{"formula": "EuSe2", "sg": "I4/mcm, no. 140", "xc": "LAK", "volume [Å³ per atom]": 27.6}
{"formula": "MnP-type NiSi", "xc": "LAK", "bulk modulus [GPa]": 165, "measured": "bulk modulus = 165 GPa (powder, 300 K, synchrotron X-ray diffraction in a diamond anvil cell)"}
{"formula": "TmAu3", "sg": "Pmmn", "xc": "rev-vdW-DF2", "lattice constant a [Å]": 4.970, "lattice constant b [Å]": 6.062, "lattice constant c [Å]": 5.090, "measured": "a = 5.068, b = 6.03, c = 4.93 Å (diffraction, on the paper's own axes)"}
{"formula": "Sm4GaSbS9", "sg": "Aea2, no. 41", "case": "with r2SCAN cell and atomic positions", "xc": "B3LYP", "remark": "4f levels left out", "computed band gap [eV]": 3.51, "measured": "optical gap = 2.23 eV (orthorhombic)"}
{"formula": "rock-salt EuTe", "xc": "B3LYP", "remark": "in its own antiferromagnetic order", "magnetic moment [μB per atom]": 0.00}
{"formula": "CuFeS2", "sg": "I-42d", "xc": "MS2", "remark": "without LO-TO splitting", "highest zone-center phonon [cm⁻¹]": 365}
{"formula": "Nd2Te3", "sg": "Pnma, no. 62", "xc": "vdW-DF3-opt2", "lattice constant a [Å]": 12.285, "lattice constant b [Å]": 4.395, "lattice constant c [Å]": 11.869, "measured": "a = 12.186, b = 4.387, c = 11.869 Å (153 K, diffraction, on the paper's own axes)"}
{"formula": "rutile MnF2", "sg": "P42/mnm", "xc": "SCAN", "longitudinal speed of sound [km/s]": 6.00, "transverse speed of sound [km/s]": 2.77, "Debye temperature [K]": 384, "measured": "longitudinal speed of sound = 5.779 km/s (rutile, 300 K, Hill average of single-crystal constants, pulse ultrasonic), transverse speed of sound = 2.76 km/s (rutile, polycrystal), Debye temperature = 397.6 K (rutile, 298 K, from elastic constants, from Hill average sound velocities at room temperature, resonance)"}